When epsilon-FeSi [P213] (-0.8% uniaxial strain along [111]) is calculated with GW (G₀W₀@PBEsol) (remark: doubtful: the gap is so narrow that the bands may be crossed or inverted), the calculated minimum direct band gap is 0.139 eV. Measurements on unstrained FeSi (cubic FeSi (B20), P213) find a smallest direct gap of 0.07 eV (single crystal, 7 K, spectroscopic ellipsometry).